First-principles data

K2AuBr4 (P4/mmm), rubidium on the potassium site, substituted fraction x = 1/8 | HSE06 hybrid DFT | DOS near E_F (about ±0.4 eV): 0.301 states/eV per atom
TiMo5IrAg (Pmm2) | r2SCAN meta-GGA | lattice parameter a: 5.001 angstrom | unit cell dimension b: 5.018 angstrom | unit cell dimension c: 4.979 angstrom
Cd7Se6Te (R3m), neutral Cd vacancy (site 5 of 7), 42-atom cell, from the pure elements | PET-OMat-S+D3(BJ) (machine-learned potential) | E_f: 3.03 eV
ordered Ga0.5Al1.5NP (Cm) | GGA-PBEsol | atomic volume: 15.0 Å^3/atom
Pd7GaAs2 (I4/mmm), (100) slab, t_film = 3.9 Å | HSE06 hybrid DFT | DOS near E_F (about ±0.2 eV): 0.309 states/eV per atom
Ni3V2O8 (Cmce), Zn atom occupying a vanadium lattice site (Zn_V), 1 of 4 replaced | HSEsol | calculated largest gap near E_F: 0.808 eV | calculated energy separation between the highest filled and lowest empty states: 0.808 eV | net spin magnetization integrated over the cell: 9 Bohr magnetons | maximum local spin moment: 1.690 Bohr magnetons; vs experiment: undoped Ni3V2O8 (Kagome staircase, commensurate antiferromagnetic state, Cmce): band gap 2.35 eV (single crystal, 1.6 K, optical absorption)
Zr3VS8 (R-3m), sheet, 2 layers | r2SCAN+rVV10 | DOS near E_F (about ±0.2 eV): 0.283 states/eV per atom | spin polarization near the Fermi level: 98.99 % | maximum local spin moment: 1.153 Bohr magnetons
D019 MoCo3, As atom occupying a Mo lattice site (AsMo), 1 of 6 replaced | AM05 (remark: doubtful: it includes the strain energy of another functional's geometry) | energy of substitution: 0.30 eV
Ta2AuAl (I4/mmm), (100) slab, t_film = 7.8 Å | r2SCAN meta-GGA | mean NN distance: 2.708 angstrom | film thickness (nucleus to nucleus): 5.753 angstrom | closest atom–atom distance: 2.656 angstrom
Ni6AuAg3In2 (P3m1) | r2SCAN meta-GGA | DOS near E_F (about ±0.4 eV): 0.989 states/eV per atom
Au6In3Sb2 (P21/c), (001) surface, 9.8 Å film | r2SCAN meta-GGA (remark: doubtful: the cells may differ in a second way, such as a distortion that only some of them made, so their differences needn't come from the stated change) | E_vac − E_F: 4.42 eV
Nb3VN4 (P3m1), neutral vacancy on the N sublattice (v_N) (site 3 of 4), 32-atom simulation cell | HSE06 hybrid DFT | DOS near E_F (about ±0.4 eV): 0.349 states/eV per atom
Sc4Pb5Ge3 (Cm) | GGA-PBEsol | bulk modulus: 68 GPa
BaCo2S3 (Cmcm), N atom occupying a S lattice site (NS) (4-fold site), 1 of 12 replaced | PBEsol+DMFT | largest persistent d-electron local moment in the paramagnet: 1.012 Bohr magnetons | highest instantaneous on-site magnetic moment of the d electrons: 1.729 Bohr magnetons
CaPdCd (Pnma), (001) slab, t_film = 8.4 Å | HSEsol | E_vac − E_F: 2.90 eV
ordered Al0.5Ga1.5SSe2 (P1) | HSE06 hybrid DFT | calculated energy gap: 2.60 eV
InGaAlSb3 (Pm), Pb substituting for Al (site 2 of 2), 1 in 4 | HSE06 hybrid DFT | calculated energy separation between the highest filled and lowest empty states: 0.000 eV
HfZr2TaS8 (C2/m), P atom occupying a S lattice site (PS) (site 3 of 4), 1 of 16 replaced | r2SCAN+SOC | DOS near E_F (about ±0.4 eV): 0.310 states/eV per atom
PdCuAl2 (P4/mmm), neutral vacancy on the Cu sublattice (VCu), 32-atom supercell, referenced to the pure elements | AM05 (remark: doubtful: it includes the strain energy of another functional's geometry) | E_f: 0.75 eV
Tl4InBr5 (I4/m), (100) slab, t_film = 5.2 Å | vdW-DF3-opt1 | electron affinity χ: 3.09 eV
HfSnPtSe6 (Cm), neutral H interstitial, 27-atom cell, from the pure elements | PET-OMat-S+D3(BJ) (machine-learned potential) | E_f: 0.43 eV
Rb2YScS4 (P-3m1), (11-20) surface, 3.9 Å film | DFT-LDA (remark: doubtful: it includes the strain energy of another functional's geometry) | surface energy σ: 0.53 J/m²
β-KSiH3 (Pnma), Ga atom occupying a Si lattice site (GaSi), 1 of 8 replaced | r2SCAN meta-GGA (remark: doubtful) | calculated largest gap near E_F: 0.995 eV
Ba2Sr7 (P-31m), neutral H interstitial (H_i), 27-atom simulation cell | HSE06 hybrid DFT (remark: doubtful) | calculated largest gap near E_F: 0.200 eV | calculated energy separation between the highest filled and lowest empty states: 0.200 eV
LaYPd4Al2 (P-6m2) | r2SCAN meta-GGA | DOS near E_F (about ±0.4 eV): 0.523 states/eV per atom
Mg4TiPt5 (P4/mmm) | r2SCAN meta-GGA | DOS near E_F (about ±0.2 eV): 0.417 states/eV per atom
AgBrCl (P2_1/m) | rVV10 | DOS near E_F (about ±0.2 eV): 0.711 states/eV per atom | shear modulus (VRH average): 7.99 GPa | E_Hill: 21.65 GPa | Poisson's ratio (Voigt–Reuss–Hill average): 0.355
Sc3HfCu2 (P4/mmm) | vdW-DF3-opt1 | DOS near E_F (about ±0.2 eV): 0.934 states/eV per atom
YPd2Sn, film, in (110) orientation,, thickness ≈ 7 Å, Ni substituted for the outermost Pd | GGA-PBEsol | E_vac − E_F: 3.54 eV
Co8Al (I4/mmm) | GGA-PBEsol | enthalpy of formation: -0.09 eV atom⁻¹
Ti6NO2 (P-31m), neutral vacancy on the O sublattice (VO), 27-atom supercell, referenced to the pure elements | SCAN+rVV10 (remark: doubtful: it includes the strain energy of another functional's geometry) | E_f: 5.95 eV
Ni2HfGe2 (I4/mmm) | r2SCAN meta-GGA | DOS near E_F (about ±0.2 eV): 0.529 states/eV per atom